First-principles data

## trigonal Ni2In3 intermetallic (space group P-3m1, no. 164)
RPA@r2SCAN results
E_form: -0.2 eV per atom
measured: formation enthalpy = -0.2147 eV/atom (298.15 K, experimental value quoted from Schmid)

## monoclinic magnesium mercury telluride MgHg2Te3 (space group Cc, no. 9)
r2SCAN meta-GGA results
E_form: -0.5 eV per atom